CaMg2Bi2 (P-3m1), (11-20) surface, 9.5 Å film; HSE06@PBE; electron affinity: 3.20 eV
orthorhombic Cd2ZnSeTe2 (010) (Imm2, orthorhombic), 4.4 Å film; DFT (r2SCAN); electron affinity: 3.58 eV
monoclinic Pb6S3Se2Te (100) (C2/m, monoclinic), 12.8 Å film; DFT (PBE); electron affinity: 3.51 eV
CdZnSe2 (P3m1), (11-20) surface, 10.3 Å film; DFT (PBE); electron affinity: 4.10 eV
orthorhombic Ta2O5 (010) (Cmmm, orthorhombic), 19.7 Å film; DFT (r2SCAN); electron affinity: 4.59 eV; vs experiment: Ta2O5 (phase not stated): electron affinity 3.3 eV
3C-SiC (110), 6.2 Å film, hydrogen-capped; DFT (PBE); electron affinity: 2.72 eV
corundum-type In2O3 (R-3c), (0001) surface, 7.4 Å film; revPBE; electron affinity: 5.17 eV; vs experiment: In2O3 (Ia-3): electron affinity 4.3 eV
NaLaOSe (R3m), (11-20) surface, 10.0 Å film; DFT (r2SCAN); electron affinity: 2.11 eV
orthorhombic Ag2SO4 (010), 14.2 Å film; DFT (PBEsol); electron affinity: 4.92 eV
orthorhombic TiO2 (001) (Pnma, orthorhombic), 9.0 Å film; DFT (PBEsol); electron affinity: 4.00 eV; vs experiment: TiO2 (phase not stated): electron affinity 3.9 eV
B1 ScN (001), 6.8 Å film; rev-vdW-DF2; electron affinity: 3.60 eV
zinc-blende InP (F-43m), (110) surface, 6.2 Å film; PBE+D4; electron affinity: 4.69 eV; vs experiment: electron affinity 4.4 eV ((110) face, derived from the photoelectric threshold)
scheelite-type PbWO4 (001) (I41/a, tetragonal), 6.0 Å film; DFT (PBE); electron affinity: 3.65 eV
pyrite-type CdSe2 (Pa-3), (001) surface, 6.7 Å film; PBE0@PBE; electron affinity: 3.70 eV
orthorhombic In2AlP2Sb (010) (Imm2, orthorhombic), 10.6 Å film; DFT (PBE); electron affinity: 4.21 eV
trigonal Sn2CSi (11-20) (P3m1, trigonal), 7.8 Å film; DFT (PBE); electron affinity: 4.24 eV